ordered Sc0.75In0.25N [C2/m, No. 12] by PET-OMAD-S (machine-learned potential) -> volume per atom 11.5 Å³/atom
Ge1 Hg1 Na2 S1 Se3 [Cm, No. 8] by PET-OMat-S (machine-learned potential) -> volume per atom 27.1 Å³/atom
AlB2-type ZrB2 [P6/mmm] by HSE12s -> volume per atom 10.1 Å³/atom; vs observed: volume 10.18 Å³/atom (diffraction)
titanium copper nitride Ti3CuN2 [P63/mmc, No. 194] by PBEsol -> volume per atom 11.2 Å³/atom
yttrium scandium indium nitride YScIn2N4 [P2/m, No. 10], +2.4% biaxial strain in the (001) plane by r2SCAN -> volume per atom 13.3 Å³/atom
stannic selenide [R-3m, No. 166] by LDA -> volume per atom 24.9 Å³/atom; vs observed: SnSe2 (P-3m1): volume 25.64 Å³/atom (diffraction)
Mn2Co4Al3In3 [I4/mmm] by MACE-MPA-0 (machine-learned potential) -> volume per atom 14.2 Å³/atom
intermetallic WRuIr2 [Cmcm, No. 63] by PBEsol -> volume per atom 14.1 Å³/atom
intermetallic MgYAu2 [P4/mmm, No. 123] by PET-OMAD-S (machine-learned potential) -> volume per atom 19.9 Å³/atom
cesium indium bromide CsInBr2 [R-3m, No. 166], +2.25% biaxial strain in the (0001) plane by HSE06 -> volume per atom 44.0 Å³/atom
Bi3 O4 Se2 Y1 [Amm2, No. 38], +0.5% biaxial strain in the (001) plane by PBEsol -> volume per atom 18.0 Å³/atom
N1 O1 S2 [P-1, No. 2], at 2 GPa by rVV10 -> volume per atom 16.4 Å³/atom
PtGe [R-3m] by PET-OMAD-S (machine-learned potential) -> volume per atom 17.3 Å³/atom; vs observed: PtGe (Pnma): volume 16.14 Å³/atom (diffraction)
ordered Pb2ZnS1.5Se1.5 [P3m1, No. 156] by PBEsol -> volume per atom 29.4 Å³/atom
SnTiPtSe6 [R3] by rev-vdW-DF2 -> volume per atom 23.8 Å³/atom
intermetallic ZnNbCu4 [F-43m, No. 216] by HSE06 -> volume per atom 13.3 Å³/atom
Al1 B3 N1 Sb3 [R3m, No. 160] by HSE06 -> volume per atom 16.9 Å³/atom
intermetallic Ti4TaCo3 [P4/mmm, No. 123] by rMS-RPBEl -> volume per atom 14.1 Å³/atom
As3 Ga2 In4 P3 [P3m1, No. 156], at 4 GPa by PBEsol -> volume per atom 23.6 Å³/atom
intermetallic MgIr3 [Imm2, No. 44], at 3 GPa by PBEsol -> volume per atom 14.1 Å³/atom
intermetallic VPdNi [P-6m2, No. 187] by PET-OMat-S (machine-learned potential) -> volume per atom 13.1 Å³/atom
intermetallic PtLiZn [I4mm, No. 107] by PET-OMat-S (machine-learned potential) -> volume per atom 13.9 Å³/atom
ordered SrRu2GeAs0.5P0.5 [Amm2, No. 38] by r2SCAN+SOC -> volume per atom 18.9 Å³/atom
CaAg4P2 [Cmmm], +1.6% biaxial strain in the (001) plane by r2SCAN+D3(BJ)-ATM -> volume per atom 18.4 Å³/atom
AgTaW2Mo4 [P4/mmm] by PET-MAD-S 1.6 (machine-learned potential) -> volume per atom 16.1 Å³/atom
Pt3Rh [Pm-3m] by r2SCAN -> volume per atom 14.9 Å³/atom
Ti4RuAlN2 [P-6m2] by PBEsol -> volume per atom 12.4 Å³/atom
mercury indium selenide HgIn2Se2 [R-3m, No. 166] by r2SCAN -> volume per atom 32.4 Å³/atom
Rb2V2Br5Cl [Amm2] by PBEsol (remark: not the ground state) -> volume per atom 28.8 Å³/atom
Bi3 In2 Sb1 Te2 [P1, No. 1] by PET-OMat-S (machine-learned potential) -> volume per atom 34.2 Å³/atom
HfPtS4 [P-3m1] by SevenNet-0+D3(BJ) (machine-learned potential) -> volume per atom 19.2 Å³/atom
ordered Ba2Si0.5Ge0.5S2Se2 [Pm, No. 6] by r2SCAN -> volume per atom 29.4 Å³/atom